Calculated properties

Mn$_2$Se$_3$ (R$\bar{3}$c) by DFT-HSE06 -> net magnetic moment 0.00 μB per atom
Cr$_2$PdTe$_6$ (P$\bar{3}$1m), +1% uniaxial strain along [11-20], other dimensions held by DFT-HSE06 -> net magnetic moment 0.57 μB per atom
Au$_2$Cr (I4/mmm), +2.4% uniaxial strain along [001] by r²SCAN+rVV10 -> net magnetic moment 0.00 μB per atom
CuAl2-type BFe$_2$ by DFT-r2SCAN -> net magnetic moment 1.54 μB per atom [measured: saturation moment per atom 1.27 μB (0 K, absolute saturation)]
L12 CoNi3 (Pm-3m) by DFT-PBEsol (remark: doubtful) -> net magnetic moment 0.87 μB per atom [measured: Co0.25Ni0.75 (alloy, fcc, Fm-3m): saturation moment per atom 0.876 μB (298 K)]
Co$_5$CuNi (I4mm) by DFT-PBEsol -> net magnetic moment 1.23 μB per atom
AlCCoFe$_2$ (P4/mmm), at 3 GPa by DFT-PBEsol -> net magnetic moment 0.34 μB per atom
Co$_2$Ni$_5$Sn (I4/mmm), at 10 GPa by DFT (LDA) -> net magnetic moment 0.54 μB per atom
Cr$_2$IrO$_8$Sb (Cmmm) by DFT-HSE06 (remark: doubtful) -> net magnetic moment 0.33 μB per atom
MnW3Co8 (P-4m2), on the lattice of NbW3Co8 by DFT-HSE06 -> net magnetic moment 1.72 μB per atom
L21 AlCo$_2$Mn by DFT-PBEsol -> net magnetic moment 1.00 μB per atom [measured: saturation moment per atom 0.99 μB (polycrystal, 5 K, SQUID magnetometry)]
Au$_2$Mn (I4/mmm) by DFT-HSE06 -> net magnetic moment 1.46 μB per atom [measured: saturation moment per atom 1.13 μB (tetragonal, in a saturating field, field-induced ferromagnetic state, fields up to 300 kOe, pulsed-field magnetization)]
CrPd$_3$Rh$_5$ (Imm2) by r²SCAN+rVV10 (remark: doubtful) -> net magnetic moment 0.11 μB per atom
Co$_5$In$_2$Ni (R3m), -1% biaxial strain in the (10-10) plane by DFT-PBEsol -> net magnetic moment 1.03 μB per atom
CuNdNi$_4$ (Cmmm), +1.5% biaxial strain in the (001) plane, other dimensions held by DFT-PBEsol (remark: doubtful: the run may have ended in a false, metastable or unconverged electronic or spin state) -> net magnetic moment 0.40 μB per atom
CoFe$_5$Ni$_3$Pt (P4mm), +1.6% biaxial strain in the (001) plane by PBEsol+SOC -> net magnetic moment 1.72 μB per atom
S$_2$Se$_2$VZr (P$\bar{3}$m1), at 3 GPa by rev-vdW-DF2 -> net magnetic moment 0.15 μB per atom
Ba$_3$Fe$_2$NbS$_9$ (P$\bar{3}$m1), at 1 GPa by OFR2 -> net magnetic moment 0.52 μB per atom
CoIr$_2$PdSi$_2$ (P3m1) by HSEsol -> net magnetic moment 0.32 μB per atom
Fe2Pt5Zn (I4/mmm), on the lattice of Fe2Ni5Zn by DFT-PBEsol -> net magnetic moment 0.45 μB per atom
Co$_3$Re (P6$_3$/mmc), on the lattice of ReIr3 by optB88-vdW -> net magnetic moment 0.50 μB per atom
HfNi (Pm$\bar{3}$m), on the lattice of NiTi by DFT (LDA) -> net magnetic moment 0.00 μB per atom
AgCoNi$_5$ (R3m), on the lattice of CoAgCu5 by DFT-r2SCAN -> net magnetic moment 0.81 μB per atom
FePdPt$_6$ (Pmm2) by OFR2 -> net magnetic moment 0.57 μB per atom
CmPd$_3$ (Pm$\bar{3}$m) by DFT-HSE06 -> net magnetic moment 0.00 μB per atom
HCoOCl (P63mc), spins up-down-up-down by AM05 -> net magnetic moment 0.00 μB per atom
BaInVF6 (P312) by DFT-r2SCAN -> net magnetic moment 0.22 μB per atom
V3Se4Te2 (P3m1), spins ferromagnetic by GAM -> net magnetic moment 0.34 μB per atom
Co2Ag3Al3 (P4/mmm), at 2.5 GPa by DFT-HSE06 -> net magnetic moment 0.34 μB per atom
EuHg (R$\bar{3}$m) by PBEsol+SOC -> net magnetic moment 3.63 μB per atom
Hg$_3$Ru$_2$Y (P6/mmm), on the lattice of YRu2Zn3 by DFT-PBEsol -> net magnetic moment 0.00 μB per atom
MnFeF6 (R-3) by DFT-r2SCAN (remark: not the ground state) -> net magnetic moment 1.12 μB per atom